Relaxed structures from a DFT study of interstitial Mg in InSe (R3m)

They can include metastable forms and reference structures, such as a clean host or a free molecule. Learned potentials proposed many of the starting structures, and made any amorphous part.

A periodic cell (In24MgSe24), relaxed in r2SCAN+rVV10 with forces of up to 0.15 eV/Å left:
49
Lattice="-8.0384 2.3205 -8.4174 -2.0096 -8.1217 -8.4174 -10.048 1.1602 8.4174" pbc="T T T"
In -10.091 -5.823 -14.116
Se -10.082 -3.489 -12.836
Se -6.087 -5.942 -9.704
Se -10.066 -5.83 -9.739
Se -12.172 -2.339 -9.672
Se -8.233 -2.263 -9.687
In -8.055 -4.624 -8.512
In -6.141 -1.175 -8.537
In -10.263 -0.822 -8.47
In -16.069 -4.675 -8.399
In -12.082 -4.716 -8.443
In -13.991 -1.155 -8.081
In -4.006 -4.69 -5.78
In -6.086 -1.144 -5.762
In -8.038 -4.651 -5.74
In -12.027 -4.596 -5.652
In -9.913 -1.108 -5.701
In -16.086 -4.64 -5.616
In -14.046 -1.184 -5.339
Se -4.018 -2.326 -4.515
Se -14.034 -5.779 -4.384
Se -10.015 -5.797 -4.411
Se -6.018 -5.678 -4.369
Se -6.063 1.125 -4.415
Se -10.052 1.185 -4.364
Se -16.158 -2.365 -4.271
Se -7.872 -2.443 -4.299
Se -11.924 -2.319 -4.342
Se -14.02 1.219 -4.33
Mg -5.95 -3.487 -2.861
Se -1.837 -1.019 -1.667
Se -12.007 -4.617 -1.326
Se -14.13 -1.193 -1.319
Se -10.079 -1.162 -1.31
Se -16.041 2.337 -1.318
Se -12.086 2.289 -1.304
Se -6.066 -1.279 -1.226
Se -7.946 -4.598 -1.148
In -14.117 -3.563 -0.134
In -3.852 -0.265 -0.076
In -12.119 -0.039 -0.055
In -10.06 -3.453 0.012
In -8.093 -0.006 -0.019
In -3.962 0.004 2.702
In -11.975 0.053 2.734
In -10.047 -3.479 2.797
In -7.994 -0.016 2.773
Se -10.027 -1.142 4.043
In -10.047 1.162 8.328
